Calculated properties

Within MACE-MPA-0 (machine-learned potential), Ta2Cr3C2N3 [P3m1, no. 156] is found to have a compression modulus of 250 GPa.
Within r²SCAN, BaGe2O3 [C2/c, no. 15] (pressurized to 2 GPa) is found to have a calculated band-gap energy of 1.73 eV.
CrMnRh4Al2 [P4/mmm, no. 123] was studied in WC, where its net magnetization equals 0.88 Bohr magnetons per atom.
ZrS [F-43m, no. 216] was studied in HSE06, where its calculated band-gap energy equals 0.00 eV. As measured, ZrS (NaCl type, Fm-3m) has a band gap of 0 eV (a metal, no gap).
Within PBEsol, CaFeSi2 [Cmcm] (at 2.5 GPa) is found to have a cell length a of 4.112 Å, a cell parameter along the b axis of 16.34 Å, a cell length c of 3.863 Å, a ρ of 3.892 g/cm³, an average distance from each atom to its closest neighbor of 2.437 Å and a minimum distance from Fe to its nearest neighbors of 2.241 Å.
Within SCAN, ScRh4Ga3 [Pmmm] is found to have an electronic density of states near the Fermi level (within about 0.2 eV) of 0.302 states/eV per atom.
Within optPBE-vdW, ordered Mg0.625Zn0.375 [Cmmm, no. 65] (in the Mg5Au3 lattice) is found to have a calculated band-gap energy of 0.00 eV.
Within PBEsol, KHBr2 [R-3m, no. 166] is found to have an enthalpy of formation of -1.13 eV/atom.
Within MEAM (force field), Fe3CoNi8 [Cmmm, no. 65] (remark: without LO-TO splitting) is found to have a highest optical phonon frequency at Γ of 305 cm-1.
Within rev-vdW-DF2, NbWMoTe6 [P3m1] is found to have an electronic density of states near the Fermi level (within about 0.2 eV) of 0.403 states/eV per atom.
Within r²SCAN0, stannite Cu2CdGeSe4 (-1.5% (100) biaxial strain) is found to have a calculated min. direct gap of 1.745 eV. In the lab, unstrained Cu2CdGeSe4 (I-42m) shows a band gap of 1.29 eV (300 K).
Within SCAN, Sn2SeTe [Pmn21] (remark: doubtful: it includes the strain energy of another functional's geometry) is found to have an enthalpy of formation of -0.29 eV/atom.
Be3Pb4S3Se4 [R3m, no. 160] was studied in PBEsol (remark: doubtful: the gap is so narrow that the bands may be crossed or inverted), where its calculated band-gap energy equals 0.05 eV.
PbSr4O5 [C2/m, no. 12] was studied in r²SCAN, where its volume per atom equals 17.3 Å3/atom.
hexagonal WC [P-6m2, no. 187] (-1.5% (11-20) biaxial strain) was studied in r²SCAN+SOC, where its electronic density of states near the Fermi level (within about 0.2 eV) equals 0.137 states/eV per atom, its strain energy per atom equals 13.81 meV per atom and its average in-plane stress (tensile positive) equals -14.23 GPa.
CoAl8 [I4/mmm, no. 139] was studied in HSE06, where its calculated band-gap energy equals 0.00 eV.